Simulation summary

Experimentally, TiSe2 (P-3m1) has a C11 of 120 GPa and a C12 of 42 GPa. vdW-DF2 predicts that 1T-TiSe2 (P-3m1) has an orientation-averaged shear modulus G of 16.8 GPa, an E (polycrystalline average) of 42.4 GPa, a polycrystalline Poisson's ratio ν of 0.259, a second-order elastic constant C11 of 94.9 GPa, a second-order elastic constant C12 of 23.0 GPa and a second-order elastic constant C13 of 10.3 GPa. Experimentally, K (Im-3m) has a = 5.247 Å (bcc). PBE+D3 gives body-centered cubic potassium a lattice parameter a of 5.162 angstrom.